Ge2BiAsTe5 (Cm) by r2SCAN → lowest optical phonon frequency at Γ (imaginary shown as negative) -63.72 cm-1
CsC2O2 (C2/m), -1.2% uniaxial strain along [010] by MS1 → calculated energy gap 3.3 eV
Ti6N (P-31m) by PBEsol → C33 249.3 GPa, C44 63.17 GPa, isotropic Poisson ratio (VRH) 0.289, longitudinal sound velocity vl (polycrystalline) 6.971 km/s, transverse elastic wave velocity in the polycrystal 3.796 km/s, elastic Debye temperature θD 511.7 K
Be2Zn3SSe4 (R3m), external pressure of 2 GPa by r²SCAN0 → calculated minimum direct band gap 4.201 eV
Ag2ZnSn (Cmmm) by r2SCAN → density of electronic states g(E) within roughly 0.2 eV on either side of the Fermi level 0.307 states/eV per atom
SrBa2Br5Cl (Cm) by PET-OMAD-S (machine-learned potential) (remark: without LO-TO splitting) → highest optical phonon frequency at Γ 140 cm-1
MgSiO3 (R32) by B3PW91 → calculated minimum direct band gap 7.677 eV [experiment: MgSiO3 (enstatite, Pbca): band gap = 8.8 eV (300 K, normal-incidence specular reflectance)]
ZrCuGa2 (P4/mmm), external pressure of 1.5 GPa by HISS → atomic volume 16 Å³ per atom
Cs3KRb2Au3Cl3 (Cm) by r2SCAN → one-third of the trace of the high-frequency dielectric tensor 2.974, n∞ (orientational average) 1.724
MoAl (Cmmm), keeping the NbAl lattice by LDA → density of electronic states g(E) within roughly 0.2 eV on either side of the Fermi level 0.808 states/eV per atom, average vF 5.742 10⁵ m/s
TiPtPdZn (I-4m2), on the lattice of ScPtPdZn by r2SCAN → density of electronic states g(E) within roughly 0.2 eV on either side of the Fermi level 0.529 states/eV per atom, average vF 2.462 10⁵ m/s, intraband plasma frequency ωp (isotropic average) 2.364 eV, ab-plane unscreened plasma frequency 2.463 eV, bulk resistivity × MFP, directional mean 28.34 10⁻¹⁶ Ω m², basal-plane ρλ 27.34 10⁻¹⁶ Ω m²
InAl2N3 (P3m1) by SevenNet-l3i5 (machine-learned potential) (remark: without LO-TO splitting) → highest optical phonon frequency at Γ 801 cm-1
K2SrMgP2 (P-4m2) by PBEsol → CBM effective mass 0.20 m0
SiC (Cmmm), at 4 GPa by HSE06+D3(BJ) → atomic volume 14 Å³ per atom [experiment: SiC (R3m) at ambient pressure: volume = 10.36 Å³/atom (diffraction)]
V2Pd (P4/nmm) by PBEsol (remark: without LO-TO splitting) → highest optical phonon frequency at Γ 329 cm-1
Sr3GeO (Imma) by AM05 (remark: doubtful: the gap is so narrow that the bands may be crossed or inverted) → calculated energy gap 0.1 eV
RbNa2H3 (Immm), +1.5% strain along [001], no Poisson relaxation by PBEsol → strain energy per atom 0.438 meV per atom, axial stress under uniaxial loading (tensile positive) 0.511 GPa
Cu2ZnSnS4 (P-42m), -1.2% biaxial strain in the (001) plane by r2SCAN → lowest optical phonon frequency at Γ (imaginary shown as negative) 68.23 cm-1
H6S2IBr (R3m) by LAK → calculated energy gap 4.7 eV
RhCu (I41/amd) by PBEsol → elastic Debye temperature θD 391.2 K
KNa2AuSe2 (Pnnm) by HSE06 → atomic volume 28 Å³ per atom
MgZn2Al3 (P2/m) by r2SCAN → atomic volume 16 Å³ per atom
AuCrO2 (Cmcm) by r2SCAN → compression modulus 181 GPa
BaSe (P63/mmc) by HSE06 → calculated energy gap 2.5 eV [experiment: BaSe (NaCl structure, Fm-3m): band gap = 3.42 eV (2 K, indirect, X-Gamma)]
Pd2CdCu3 (P4/mmm) by PET-OMat-S (machine-learned potential) (remark: without LO-TO splitting) → highest optical phonon frequency at Γ 201 cm-1
MgPt2Ga (P4/mmm) by r2SCAN → atomic volume 15 Å³ per atom
Ag2MgSiS3Se (Cm) by PBEsol → G_VRH 17.01 GPa, VRH Young's modulus 46.84 GPa, isotropic Poisson ratio (VRH) 0.377, longitudinal sound velocity vl (polycrystalline) 4.528 km/s, transverse elastic wave velocity in the polycrystal 2.011 km/s
SnGeSe4 (C2/m), biaxially strained by -1.5% in the (100) plane by optB88-vdW (remark: without LO-TO splitting) → highest optical phonon frequency at Γ 247 cm-1
Ga2Al2TeSe5 (Cm) by rVV10 → atomic volume 25 Å³ per atom
CoNi2Ga (P4/mmm) by r2SCAN → magnetic moment 0.5 μB/atom
HfTiGe4 (Amm2), biaxially strained by +1.2% in the (001) plane by PET-OMat-S (machine-learned potential) → strain energy per atom 2.991 meV per atom, average in-plane normal stress (+ tensile, − compressive) 2.276 GPa
MgTaAu2 (Pmmm) by HSE06 → atomic volume 17 Å³ per atom